DFT results

r-boron nitride, [112̄0] axis strained uniaxially by +2% | GFN1-xTB (tight binding) | average volume per atom: 9 A^3/atom; vs experimental value: unstrained BN (F-43m): volume 5.91 Å³/atom (diffraction)
CrNi (P4/mmm) | HSE06 | average volume per atom: 11 A^3/atom
rhombohedral Ba₂CuZn (R3m) | optPBE-vdW | average volume per atom: 38 A^3/atom
tetragonal Au₂LaZn₂ (I4/mmm), [001] axis strained uniaxially by +0.5% | MACE-MPA-0 (machine-learned potential) | average volume per atom: 21 A^3/atom
trigonal Hg₃Se₂Te (P3m1) | Stillinger-Weber (force field) | average volume per atom: 30 A^3/atom
tetragonal Cs₂Se₄TlV (I4̄2m) | PBEsol | average volume per atom: 34 A^3/atom
tetragonal BeCu₂SnTe₄ (I4̄) | HSE06 | average volume per atom: 27 A^3/atom
tetragonal O₅SiV₂ (I4₁/amd), [001] axis strained uniaxially by -3% | MACE-MPA-0 (machine-learned potential) | average volume per atom: 11 A^3/atom